Simulation summary

Experiment gives Ba3Ho2P4S16 (Pbcn) a volume of 24.58 Å³/atom (293 K, diffraction). According to vdW-DF3-opt2, Ba3Ho2P4S16 [Pbcn] has a volume of 24.2 Å³ per atom.
At the revPBE level, ZnAs [Pbca] shows a formation energy of -0.11 eV per atom.
According to PBE+D3, calcite-type iron borate (remark: D3 may have made this false; without LO-TO splitting) has a highest zone-center phonon frequency of 1173 cm⁻¹.
At the DFT (PBE) level, GaBr3 [P21/c] shows a lattice constant a of 9.582 Å, a lattice constant b of 6.461 Å, a lattice constant c of 12.039 Å and a cell angle β of 108.47 degrees.
At the B3LYP level, Ca2AlTaO6 (calcium aluminum tantalum oxide) [No. 14] shows a volume of 11.3 Å³ per atom.
According to BEEF-vdW, Lu5Sn3 [P63/mcm] has a lattice constant a of 8.797 Å and a lattice constant c of 6.394 Å.
In the lab, Co2Ta (Fd-3m) shows a volume of 12.59 Å³/atom (diffraction). According to optB86b-vdW, cubic Laves phase Co2Ta has a volume of 12.4 Å³ per atom.
According to r²SCANh, hexagonal La2O3 [P-3m1] has an isotropic shear modulus of 44.2 GPa, an isotropic Young's modulus of 118 GPa, an isotropic Poisson's ratio of 0.341, an elastic constant C11 of 218 GPa, an elastic constant C12 of 129 GPa and an elastic constant C13 of 86.4 GPa.
Experimentally, FeTe (P63/mmc) has a volume of 17.67 Å³/atom (diffraction). According to MS2, tetragonal iron telluride [No. 129] has a volume of 22.5 Å³ per atom.
Measurements on AgBr (phase not stated) find a smallest direct gap of 4.44 eV (4.2 K, exciton peak plus binding energy, optical absorption). According to OFR2, bromargyrite (silver bromide) has a computed least direct gap of 2.85 eV.
When Na2Te (Fm-3m) is measured, the formation enthalpy is -343.2 kJ/mol. At the revTPSS level, antifluorite sodium telluride shows a formation energy of -0.99 eV per atom.
In experiments on AuCsBr3 (I4/mmm), the optical gap is 1.6 eV (distorted perovskite, optical reflectivity). According to DD-RSH-CAM, tetragonal AuCsBr3 perovskite [No. 139] (geometry from r2SCAN plus rVV10 nonlocal correlation) has a computed least direct gap of 0.89 eV.
Experiment gives CdCl2 (R-3m) a band gap of 6.4 eV (single crystal, near-normal-incidence reflectance). According to r²SCANh, CdCl2 [R-3m] (on the r2SCAN+rVV10 structure) has a computed band gap of 4.91 eV.
When NiSe2 (Pa-3) is measured, a = 5.963 Å. At the DFT (PBE) level, pyrite-type nickel diselenide [No. 205] shows a lattice constant a of 5.937 Å.
Experiment gives AlAs (F-43m) a C44 of 57.2 GPa (zinc blende, 300 K). According to r²SCAN+D4, zinc-blende AlAs [F-43m] has an elastic constant C33 of 118 GPa, an elastic constant C44 of 58.8 GPa and an elastic constant C66 of 58.8 GPa.
At the AM05 level, spinel Cr2ZnSe4 shows a formation energy of -0.50 eV per atom.